With DFT-LDA, we obtain for HfZrS2TeSe (Pm, no. 6) (superlattice with a 2 + 2 repeat) a calculated bandgap of 0.00 eV.
With rVV10, we obtain for Al4N2PAs (Pm) a calculated bandgap of 0.00 eV.
Calculations on a 2D sheet of MoSeTe with PBE+D3(BJ) yield a calculated bandgap of 1.36 eV.
With GGA-PBE, we obtain for Sn2S3Se (P3m1, no. 156) a calculated bandgap of 0.61 eV.
With HSE06@PBE, we obtain for MgZnSi2O6 (P2/m, no. 10) (superlattice with a 2 + 2 repeat) a calculated bandgap of 4.94 eV.
Calculations on a 2D sheet of tungsten(IV) sulfide (180°-twisted bilayer, S-on-W stacking) with HSE yield a calculated bandgap of 1.97 eV.
With r2SCAN+D3(BJ), we obtain for a 2D sheet of InGaSeTe a calculated bandgap of 0.77 eV.
Experimentally, AlN (P63mc) has a band gap of 6.2 eV (2H, direct). Calculations on wurtzite AlN (P63mc) with GW (G₀W₀@PBE) yield a calculated bandgap of 5.58 eV.
As measured, SrCl2 (Fm-3m) has a band gap of 7.5 eV (Cl K and L2). With HSE, we obtain for cubic strontium dichloride a calculated bandgap of 6.52 eV.
As measured, InSn (phase not stated) has a band gap of 0 eV (a metal, no gap). Calculations on InSn (P4/nmm, no. 129) (superlattice with a 2 + 2 repeat) with GGA-PBE yield a calculated bandgap of 0.00 eV.
With HSE, we obtain for a 2D sheet of stannic sulfide (180°-twisted bilayer, S-on-Sn stacking) a calculated bandgap of 2.28 eV.
Experimentally, Si0.5Ge0.5 (alloy, amorphous) has an optical gap of 1.43 eV (film, hydrogenated a-Si,Ge:H, about 50 at.% Ge, magnetron sputtered, Tauc plot). Calculations on SiGe (I-4m2, no. 119) (superlattice with a 3 + 3 repeat) with GFN1-xTB (tight binding) yield a calculated bandgap of 0.29 eV.
Calculations on a 2D sheet of GaCBr (bilayer, 0° twist, Br atop Ga) with PBE+D3(BJ) yield a calculated bandgap of 0.00 eV.
With GGA-PBEsol, we obtain for CaLa (P4/mmm) (3 + 3 superlattice) a calculated bandgap of 0.00 eV.
Calculations on CsSnClI2 (Pmmm, no. 47) with HSE06@PBE yield a calculated bandgap of 2.17 eV.
Calculations on Nb2Mo2W2IrPt (P1) (4 + 4 superlattice) with DFT-LDA yield a calculated bandgap of 0.00 eV.